## CdIn4As4S (R3m)
PBEsol results
mean atomic volume: 27.6 Å³ per atom

## NaAl2S3I (Cm), -1.5% biaxial strain in the (001) plane
r2SCAN+rVV10 results
strain-induced change in total energy: 2.693 meV atom⁻¹
average in-plane normal stress (+ tensile, − compressive): -1.132 GPa

## Ca4Cd4SiGe3 (I4mm)
r2SCAN results
remark: doubtful
density of states N(E) averaged over approximately EF ± 0.4 eV: 0.180 states/eV per atom

## MgLaPd2Si (I-4m2)
r2SCAN results
density of states N(E) averaged over approximately EF ± 0.2 eV: 0.599 states/eV per atom
intraband plasma frequency ωp (isotropic average): 4.128 eV
free-carrier plasma energy in the ab plane: 4.637 eV
intraband plasma energy for polarisation parallel to the c axis: 2.850 eV
direction-averaged resistivity scaling figure of merit (ρ0λ): 14.56 10⁻¹⁶ Ω m²
basal-plane ρλ: 11.53 10⁻¹⁶ Ω m²

## InGa2N2As (Imm2)
MS-PBEl results
density of states N(E) averaged over approximately EF ± 0.2 eV: 0.139 states/eV per atom

## Nb5Fe (Cmmm)
SCAN+rVV10 results
mean atomic volume: 16.4 Å³ per atom

## Cs2Na2OAt2 (I4/mmm)
r2SCAN+rVV10 results
formation enthalpy: -1.46 eV per atom

## Ba2MgSe2Cl2 (I4/mmm), with the lattice vectors of Ba2MgS2Cl2
r2SCAN results
remark: without LO-TO splitting
highest Γ-point phonon frequency: 389 cm^-1

## Sr5Se4Te (Immm), +2.4% strain applied along the [001] axis
PBEsol results
computed band gap: 1.73 eV

## Ga5NAs4 (I-4m2)
r2SCAN results
formation enthalpy: -0.31 eV per atom

## Sc3TaO (Pm-3m)
SevenNet-0 (machine-learned potential) results
mean atomic volume: 17.9 Å³ per atom

## KLi3O2 (Pn-3m)
PBEsol results
largest normal-mode wavenumber at the simulation cell's Brillouin-zone center: 549.1 cm^-1

## 4Hb-tantalum disulfide (P63/mmc), (0001) biaxial strain, ε = -0.5%
HSE06+D3(BJ) results
frequency of the lowest Γ-point optical mode (negative values denote imaginary frequencies): 26.23 cm^-1

## CaScPt2Ga2 (P-3m1)
r2SCAN results
e-ph resistivity at 300 K (I ∥ ab): 19.20 uOhm cm
phonon-induced electrical resistivity in the c direction at 300 K: 41.88 uOhm cm
total EPC strength λ: 0.558
mean free path of electrons at 300 K: 5.343 nm

## HfZrSnS6 (P312)
r2SCAN+D3(BJ) results
frequency of the lowest Γ-point optical mode (negative values denote imaginary frequencies): 46.72 cm^-1

## InGa2AlAs4 (Amm2), -2% strain applied along the [100] axis
PBEsol results
computed band gap: 0.25 eV

## Rb2InAsI6 (R3), at 1 GPa
mBEEF results
mean atomic volume: 41.5 Å³ per atom

## Cd2Zn2S3Se (Cmm2), +3.6% uniaxial strain along [010]
WC results
computed band gap: 1.02 eV

## CdTa3B8 (P6/mmm)
PBEsol results
density of states N(E) averaged over approximately EF ± 0.4 eV: 0.265 states/eV per atom

## SiTe2 (I-42d), -1.6% uniaxial strain along [001]
r2SCANh results
computed minimum direct band gap: 2.282 eV

## AgHg2AlTe4 (I-42m), at 6 gigapascals
HSE06 results
cell length a: 6.263 angstrom
c-axis lattice parameter: 12.09 angstrom
density ρ: 7.325 g cm⁻³
avg. NN distance rNN: 2.620 angstrom
minimum first-shell distance around Hg: 2.739 angstrom
longest Hg–neighbour distance in the first coordination sphere: 2.739 angstrom

## Cu2CdGeTeSSe2 (Cm)
r2SCAN results
computed band gap: 0.28 eV

## Rb2PdAuF6 (Fm-3m)
r2SCAN+rVV10 results
formation enthalpy: -1.98 eV per atom

## Si4GeSn3 (Cmm2), (001) biaxial strain, ε = +4.5%
v2-sregTM results
computed band gap: 0.00 eV

## B1 titanium carbide, -0.75% strain applied along the [001] axis
r2SCAN results
density of states N(E) averaged over approximately EF ± 0.2 eV: 0.127 states/eV per atom
intraband plasma frequency ωp (isotropic average): 3.807 eV
free-carrier plasma energy in the ab plane: 3.813 eV
intraband plasma energy for polarisation parallel to the c axis: 3.795 eV
direction-averaged resistivity scaling figure of merit (ρ0λ): 23.48 10⁻¹⁶ Ω m²
basal-plane ρλ: 23.44 10⁻¹⁶ Ω m²

## Y3IrZn2Al3 (P-62m)
PBEsol results
density of states N(E) averaged over approximately EF ± 0.2 eV: 0.938 states/eV per atom

## Ga3Al2PAs4 (R3m), -0.8% strain applied along the [11-20] axis
PBEsol results
frequency of the lowest Γ-point optical mode (negative values denote imaginary frequencies): 45.09 cm^-1

## Sr3Bi2Se6 (R-3m), -0.5% strain applied along the [1-100] axis
r2SCAN+D3(BJ) results
computed band gap: 1.01 eV

## In3AlP4 (I-42m)
HSE06 results
computed band gap: 2.01 eV
experiment: In3AlP4 (alloy, P63mc): band gap = 2.05 eV (nanostructure, 300 K, cathodoluminescence)

## V2Co (I4/mcm)
MS-B86bl results
density of states N(E) averaged over approximately EF ± 0.2 eV: 1.112 states/eV per atom

## CaSb2S4 (R-3m)
HSE06+D3(BJ) results
computed minimum direct band gap: 1.334 eV
orientationally averaged effective hole mass (harmonic average): 0.596 m_e

## TaFe2Ni (P4/mmm), at 2.5 gigapascals
AM05 results
net spin moment: 0.65 μB/atom